Calculated properties

Formula	Symmetry	Theory	Result	experiment
CeUO$_{5}$	C2/c	r2SCAN shifted to the HSE06 gap+SOC	n(0) 2.20; electronic dielectric constant 4.86; 589 nm refractive index 2.31; optical birefringence (λ → ∞) 0.258; birefringence at a wavelength of 589 nm 0.289; Abbe value 14	-
SrCaGaSn	Amm2	r2SCAN	DOS at the Fermi level 0.29 per eV per atom	-
YPtSn	Pnma	r2SCAN	resistivity–mean free path product along the worst axis 26.6 ×10⁻¹⁶ Ω m²	-
Na$_{3}$Sr$_{3}$GaAs$_{4}$	P6$_{3}$mc	r2SCAN+rVV10	effective mass of electrons in the (001) plane 0.21 mₑ; electron mass parallel to the c-axis 0.25 mₑ	-
Nb$_{2}$Rh$_{5}$Pt$_{5}$	C2/m	r2SCAN	DOS at the Fermi level 0.85 per eV per atom	-
Cu$_{2}$GaAlO$_{4}$	P$\bar{3}$m1	r2SCAN	effective mass of electrons in the (001) plane 0.70 mₑ; electron mass parallel to the c-axis 0.45 mₑ	-
Sr$_{2}$ZnRhO$_{5}$	Cmc2$_{1}$	r2SCAN	magnetic moment per atom 0.11 μB/atom	-
TeSe	P1	r2SCAN+rVV10	average net Bader charge per Te atom 0.25 e; average net Bader charge per Se atom -0.25 e	-
CuSeO$_{3}$	P2$_{1}$/c	r2SCAN+U	largest spin magnetic moment in an atom-centered sphere 0.73 μ_B; stabilization energy of the best altermagnetic state over the best competing magnetic state -1.4 meV per magnetic atom	ordered moment = 0.73 μB (monoclinic, for Cu, 1.5 K, neutron diffraction)
MgZr$_{2}$Pd$_{2}$	P4$_{2}$/mnm	r2SCAN	ΔH$_{f}$ -0.59 eV atom⁻¹	-
Ti4Ag3	I4/mmm	r2SCAN	unscreened free-carrier plasma energy ħω_p 3.99 eV; ħω of the lowest plasmon 11.07 eV; Q$_{LSP}$ (−ε′/ε″) at 633 nm 0.10; solar energy absorption of an opaque layer 39 %; visible light transmission (VLT) through a 10 nm film 16 %; hyperbolic spectral bandwidth Δ(ħω) 0.00 eV	-
NbNi$_{2}$S$_{3}$	P2$_{1}$/m	r2SCAN+rVV10	reflectivity for light of wavelength 450 nm 39 %; reflectivity for light of wavelength 550 nm 39 %; reflectivity for light of wavelength 633 nm 38 %; reflectivity for light of wavelength 650 nm 38 %	-